DFT results

- AgP2BiSe6 (R-3): HSE06@PBE calculated band-gap energy 1.98 eV [experiment: band gap 1.44 eV (single crystal, optical transmission)]
- (11-20) AlB2-type Al2Th surface, 11.0 Å film: r²SCAN calculated band-gap energy 0.00 eV